Zr2Ag2In3Sn in Fmmm | vdW-DF-cx | theoretical band gap 0.0 eV
orthorhombic ordered MnCl0.5I2.5 in Amm2 | HSE06 | theoretical band gap 0.0 eV
ScCr2AlO6 in R3 | r2SCAN+rVV10 | theoretical band gap 2.5 eV
trigonal Zn2NiO3 in P-3m1 | evGW@r2SCAN | theoretical band gap 3.2 eV
CuNiO2 in I4122, +3% biaxial strain in the (100) plane, other dimensions held | HISS | theoretical band gap 0.0 eV; vs experiment: CuNiO2 (phase not stated): band gap = 2.4 eV (sol-gel film, grain size 115 nm)
monoclinic SrWAs3 in C2/m | PBEsol | theoretical band gap 0.0 eV
monoclinic ordered MgPb2I5.5Br0.5 in Pm | HSE06 | theoretical band gap 3.1 eV
tetragonal PtCo2Ni9 in P4/mmm, at a pressure of 4 GPa | PBEsol+DMFT | theoretical band gap 0.0 eV
Cd3Y4Fe2 in P2/m, spins ferromagnetic | HSE06 | theoretical band gap 0.0 eV
orthorhombic TiTaMo4 in Cmmm | PBEsol | theoretical band gap 0.0 eV
rhombohedral La2NiVO6 in R-3, at a pressure of 1.5 GPa | LDA | theoretical band gap 0.0 eV
triclinic Mg4CdHgS6 in P1, same cell size and shape as Mg4CdHgSe6 | GW (G0W0@r2SCAN) | theoretical band gap 3.0 eV
rhombohedral Al2NP in R3m, at a pressure of 4 GPa | LC-ωPBE (remark: doubtful) | theoretical band gap 5.2 eV
trigonal Pd3TeSSe4 in P3m1, +1% equibiaxial strain in (0001) | HSE06+D3(BJ) | theoretical band gap 0.0 eV
cubic Kr (krypton) in Im-3m | HSE06+D3 | theoretical band gap 8.6 eV; vs experiment: Kr (solid, Fm-3m): band gap = 11.7 eV
monoclinic ordered AlI0.5Br0.5 in C2/m | rev-vdW-DF2 | theoretical band gap 0.3 eV
orthorhombic TiNbRu2Co2 in Imm2 | r2SCAN | theoretical band gap 0.0 eV
hexagonal KSrCO3F in P-6m2, ε_biax = -3% in the (0001) plane, all other strains zero | HSE06@PBE | theoretical band gap 6.1 eV; vs experiment: unstrained KSrCO3F (P-6m2): optical gap = 6.36 eV (single crystal, UV transmission cut-off wavelength)
rhombohedral In2Ga2Al3Sb7 in R3m | HSE06 | theoretical band gap 0.6 eV
CdGeIn2O5 in P3m1 | LDA (remark: doubtful: the gap is so narrow that the bands may be crossed or inverted) | theoretical band gap 0.1 eV
SrPbCuO2F2 in Cmcm | LDA+U | theoretical band gap 0.0 eV
hexagonal Sr2CuZn2Sb3 in P63/mmc, at a pressure of 2 GPa | HSE12 | theoretical band gap 0.4 eV
monoclinic PdAgBr6 in C2/m, +0.5% equibiaxial strain in (001) | r2SCAN+D3(BJ) | theoretical band gap 0.0 eV
SnGeBi4Se8, sheet, +1% biaxial strain in its plane | HSEsol (remark: doubtful: the gap is so narrow that the bands may be crossed or inverted) | theoretical band gap 0.1 eV
Ru3CoAl4 in I4/mmm | HSE06 | theoretical band gap 0.0 eV
trigonal CoCu in P3m1, at a pressure of 2 GPa | r2SCAN+rVV10 | theoretical band gap 0.0 eV
monoclinic TaNbO5 in Pm, +2.4% equibiaxial strain in (001) | HSE06 | theoretical band gap 2.8 eV
RhPdBi in P4/nmm | HSE06 | theoretical band gap 0.0 eV
Pb5Te2I6 in C2/m | rev-vdW-DF2 | theoretical band gap 0.9 eV
tetragonal Mn5Ga3 in I4/mcm | PBEsol | theoretical band gap 0.0 eV
trigonal MgCdZn4O6 in P3m1 | PBE0-1/3 | theoretical band gap 3.2 eV
orthorhombic ZnSiAs2 (zinc silicon diarsenide) in Pna21 | HSE06 | theoretical band gap 1.7 eV; vs experiment: ZnSiAs2 (chalcopyrite, I-42d): band gap = 1.7 eV (298 K)